DFT results

Calculations on rhombohedral Be<sub>3</sub>Mo [R-3m] with r2SCAN meta-GGA yield a V/N of 10 Å3/atom.

With HSE06 hybrid DFT, we obtain for monoclinic YLaNCl<sub>3</sub> [P2<sub>1</sub>/m] a V/N of 25 Å3/atom.

In the lab, Cd2P3Cl (Cc) shows a volume of 22.13 Å³/atom (diffraction). Calculations on Cd2P3Cl [C2/c] with DFT (PBE) yield a V/N of 23 Å3/atom.

Calculations on hexagonal ZnNi<sub>4</sub>Y [P-6m2] with r2SCAN meta-GGA yield a V/N of 14 Å3/atom.

With DFT (PBE), we obtain for orthorhombic Ni<sub>3</sub>Hf<sub>2</sub>Si<sub>4</sub> [Cmce] a V/N of 14 Å3/atom.

With r2SCANh, we obtain for Cs2Hf5O11 [C2/m] a V/N of 15 Å3/atom.

Calculations on cubic GaZnSc<sub>6</sub> [Fm-3m] with r2SCAN meta-GGA yield a V/N of 21 Å3/atom.

With r2SCAN+rVV10, we obtain for Rb2Ni4O8(CO3) [P3m1] a V/N of 15 Å3/atom.

Experimentally, Rb3AuO (Pm-3m) has a volume of 33.29 Å³/atom (diffraction). Calculations on antiperovskite Rb3AuO [Pm-3m] with r2SCAN meta-GGA yield a V/N of 33 Å3/atom.

Calculations on monoclinic MgB<sub>2</sub>O<sub>4</sub> [Pc] with r2SCAN meta-GGA yield a V/N of 8 Å3/atom.

With LAK, we obtain for hexagonal LiK<sub>2</sub>P [P6<sub>3</sub>/mmc] a V/N of 27 Å3/atom.

With DFT (PBE), we obtain for hexagonal Al<sub>3</sub>Zr<sub>2</sub>Hf<sub>2</sub> [P6/mmm] a V/N of 20 Å3/atom.

Calculations on rhombohedral AlLi<sub>2</sub>NaF<sub>6</sub> [R3] with r2SCAN+rVV10 yield a V/N of 10 Å3/atom.

With r2SCAN+rVV10, we obtain for monoclinic PaInO<sub>4</sub> [P2/c] a V/N of 13 Å3/atom.

With r2SCAN+U+rVV10, we obtain for MnReI6 [P-31m] a V/N of 36 Å3/atom.

With r2SCAN+U, we obtain for monoclinic RuNiGd<sub>2</sub>O<sub>6</sub> [P2<sub>1</sub>/c] a V/N of 12 Å3/atom.